How well do first-principles methods describe K2Cu3US5 (Cmcm)?

Volume: lab: 21.63 Å³/atom (153 K, diffraction) | calculated: r²SCAN 21.99 Å³/atom; r2SCAN+rVV10 21.45 Å³/atom